Computed values

Task: estimate the DFT (r2SCAN) result for Mg2Cd2S3Te (Cmmm).
Answer: Debye temperature from elastic wave velocities 334.5 K

Task: estimate the PET-OMat-S (machine-learned potential) result for LiCuZn2 (Immm).
Answer: Debye temperature from elastic wave velocities 320.8 K

Q: What does PET-OMat-S (machine-learned potential) give for AgNi3AuSn (R3m)?
A: The Debye temperature from elastic wave velocities is 205.2 K.

Task: estimate the DFT (PBEsol) result for CaIn2PbBr6 (R3).
Answer: Debye temperature from elastic wave velocities 106.6 K

Q: What does DFT (PBEsol) give for Ca2Zr2PbGeO10 (P1)?
A: The Debye temperature from elastic wave velocities is 425.9 K.

Task: estimate the DFT (PBEsol) result for KScSeTe (R3m).
Answer: Debye temperature from elastic wave velocities 253.9 K

Task: estimate the DFT (PBEsol) result for Mg3Cd3S4Te2 (P3m1).
Answer: Debye temperature from elastic wave velocities 215.6 K

Q: What does DFT (PBEsol) give for CdZnSn2O6 (R3)?
A: The Debye temperature from elastic wave velocities is 366.2 K.

Task: estimate the DFT (PBEsol) result for Ba2CuAuO4 (P4/mmm).
Answer: Debye temperature from elastic wave velocities 268.1 K

Q: What does PET-OMAD-S (machine-learned potential) give for Al4PAs2Sb (Pmm2)?
A: The Debye temperature from elastic wave velocities is 357.4 K.

Q: What does DFT (PBEsol) give for LiAlTe2O8 (C2/m)?
A: The Debye temperature from elastic wave velocities is 361.1 K.

Q: What does DFT (PBEsol) give for Ca2IrH5 (I4mm)?
A: The Debye temperature from elastic wave velocities is 405.9 K.

Task: estimate the DFT (PBEsol) result for Nb2AlSiGe (Imm2).
Answer: Debye temperature from elastic wave velocities 474.2 K

Q: What does DFT (PBEsol) give for Y2Co2RhSi (C2/m)?
A: The Debye temperature from elastic wave velocities is 361.0 K.

Q: What does DFT (PBEsol) give for BaSr2Mg (P4mm)?
A: The Debye temperature from elastic wave velocities is 154.8 K.

Task: estimate the DFT (PBEsol) result for MgCuInTe3 (Cm).
Answer: Debye temperature from elastic wave velocities 188.8 K

Task: estimate the DFT (r2SCAN) result for MgCd4S5 (I-4m2).
Answer: Debye temperature from elastic wave velocities 235.7 K

Task: estimate the DFT (PBEsol) result for Mg2Y (I4/mmm).
Answer: Debye temperature from elastic wave velocities 301.0 K

Task: estimate the DFT (PBEsol) result for WMoRu4Cu2 (Amm2).
Answer: Debye temperature from elastic wave velocities 411.0 K

Q: What does hybrid DFT (HSE06) give for TiPtNi2 (P4/mmm)?
A: The Debye temperature from elastic wave velocities is 441.7 K.

Q: What does DFT (PBEsol) give for MgLaNO (Pmc21)?
A: The Debye temperature from elastic wave velocities is 308.3 K.

Q: What does DFT (PBEsol) give for AgCuMgSiSe4 (I-4)?
A: The Debye temperature from elastic wave velocities is 233.1 K.

Q: What does N12 give for Sr3Se2Te (P-3m1)?
A: The Debye temperature from elastic wave velocities is 240.5 K.

Q: What does DFT (r2SCAN) give for PbTiO3 (P21/m)?
A: The Debye temperature from elastic wave velocities is 306.8 K.
When PbTiO3 (P4mm) is measured, the Debye temperature is 337 K (polycrystal, calorimetric, specific heat).